First-principles data

vdW-DF3-opt2 run on AlGa₃S₄F₄ [P3m1, no. 156] finished: volume per atom = 19.2 Å³ per atom
MS0 run on Sn2PbSi5 [Cmm2] finished: volume per atom = 25.4 Å³ per atom
HISS run on Cd₄SSe₃ [R3m, no. 160], -1% (0001) biaxial strain finished: volume per atom = 27.3 Å³ per atom
r2SCAN+D3(BJ) run on Sc3AgGa2 [P4/mmm] finished: volume per atom = 18.7 Å³ per atom
HSE03 run on ScCo₂Zr [Fm-3m, no. 225] finished: volume per atom = 16.6 Å³ per atom
vdW-DF3-opt2 run on WGaS4 [C2/m] finished: volume per atom = 18.7 Å³ per atom
PBEsol run on strontium stannate [R-3c, no. 167] finished: volume per atom = 13.2 Å³ per atom; vs measured: SrSnO3 (Pnma): volume 13.07 Å³/atom (diffraction)
r2SCAN run on NaAlTe2 [I-42d] finished: volume per atom = 33.9 Å³ per atom